DFT results

As measured, undoped LiNbO3 (R3c) has a band gap of 3.88 eV (UV absorption edge).
Task: estimate the optB86b-vdW result for H substituting for Li in rhombohedral LiNbO3 [R3c] (1 in 14).
Answer: computed largest spacing between adjacent energy levels near the Fermi level 3.371 eV and computed gap between the highest occupied and lowest unoccupied levels 3.371 eV

Q: What does EV93 give for Ga substituting for Ge in CaGeTe2 [Pm] (1 in 8)?
A: The computed largest spacing between adjacent energy levels near the Fermi level is 0.643 eV and the computed gap between the highest occupied and lowest unoccupied levels is 0.000 eV.

Q: What does CAM-B3LYP give for substitutional Mo (site 2 of 2) in 4H-Ge (1 in 32)?
A: The computed largest spacing between adjacent energy levels near the Fermi level is 2.832 eV, the computed gap between the highest occupied and lowest unoccupied levels is 2.832 eV, the total spin moment m_s of the cell is 2 μB and the maximum site-projected spin moment is 1.659 μB.

Experiment gives undoped BaZrO3 (cubic perovskite, Pm-3m) a band gap of 5.3 eV.
Q: What does HSE give for Y substituting for Ba in BaZrO3 [I4/mcm] (1 in 8)?
A: The computed largest spacing between adjacent energy levels near the Fermi level is 4.849 eV and the computed gap between the highest occupied and lowest unoccupied levels is 0.000 eV.

Task: estimate the HSE result for a neutral In vacancy defect (site 1 of 4) in In4S3Se3 [Cm] (30-atom cell).
Answer: computed largest spacing between adjacent energy levels near the Fermi level 0.912 eV, computed gap between the highest occupied and lowest unoccupied levels 0.912 eV, total spin moment m_s of the cell 1 μB and maximum site-projected spin moment 0.437 μB

In the lab, Ba2MgSi2O7 (phase not stated) shows a band gap of 7.44 eV (approximate, host of Eu-doped phosphor, photoluminescence excitation).
Q: What does HSE give for Sn substituting for Si in monoclinic Ba2MgSi2O7 (1 in 8)?
A: The computed largest spacing between adjacent energy levels near the Fermi level is 5.431 eV and the computed gap between the highest occupied and lowest unoccupied levels is 5.431 eV.

Q: What does DFT-LDA give for Pb7Se5Te2 [C2/m]?
A: The computed largest spacing between adjacent energy levels near the Fermi level is 0.289 eV and the computed gap between the highest occupied and lowest unoccupied levels is 0.289 eV.

Measurements on ZnTiO3 (R-3) find a band gap of 3.1 eV.
Q: What does GGA-PBEsol give for ZnTiO3 [P-1]?
A: The computed largest spacing between adjacent energy levels near the Fermi level is 3.235 eV and the computed gap between the highest occupied and lowest unoccupied levels is 3.235 eV.

Experiment gives SiO2 (phase not stated) a band gap of 9.0 eV (300 K).
Q: What does evGW@r2SCAN give for SiO2 [P6322]?
A: The computed largest spacing between adjacent energy levels near the Fermi level is 9.578 eV and the computed gap between the highest occupied and lowest unoccupied levels is 9.578 eV.

Q: What does WC give for a neutral Ga vacancy defect (site 2 of 5) in Ga5AlP2As4 [P3m1] (36-atom cell)?
A: The computed largest spacing between adjacent energy levels near the Fermi level is 0.704 eV and the computed gap between the highest occupied and lowest unoccupied levels is 0.000 eV.

Measurements on Si0.5Ge0.5 (alloy, amorphous) find an optical gap of 1.43 eV (film, hydrogenated a-Si,Ge:H, about 50 at.% Ge, magnetron sputtered, Tauc plot).
Task: estimate the HSE result for Sb substituting for Si in SiGe [Pmma] (1 in 16).
Answer: computed largest spacing between adjacent energy levels near the Fermi level 0.872 eV and computed gap between the highest occupied and lowest unoccupied levels 0.000 eV

Task: estimate the r2SCAN+D4 result for neutral antisite Se on the Au sublattice in Cs5AuO2Se [P4/mmm] (36-atom cell).
Answer: computed largest spacing between adjacent energy levels near the Fermi level 1.454 eV

Q: What does HSE give for a neutral Cd interstitial in Cd7HgS7Se [Cm] (32-atom cell)?
A: The computed largest spacing between adjacent energy levels near the Fermi level is 0.838 eV and the computed gap between the highest occupied and lowest unoccupied levels is 0.838 eV.

Task: estimate the DD-r2SCANH result for Na substituting for K in RbKMg2H6 [P4/mmm] (1 in 4).
Answer: computed largest spacing between adjacent energy levels near the Fermi level 4.837 eV and computed gap between the highest occupied and lowest unoccupied levels 4.837 eV

Q: What does mBEEF give for neutral antisite S on the Se sublattice (site 2 of 3) in Cd5SSe3Te [Cm] (30-atom cell)?
A: The computed largest spacing between adjacent energy levels near the Fermi level is 0.527 eV and the computed gap between the highest occupied and lowest unoccupied levels is 0.527 eV.

Q: What does SCAN+rVV10 give for Bi substituting for Sn in SnGeSi2O8 [P2] (1 in 4)?
A: The computed largest spacing between adjacent energy levels near the Fermi level is 1.819 eV and the computed gap between the highest occupied and lowest unoccupied levels is 0.361 eV.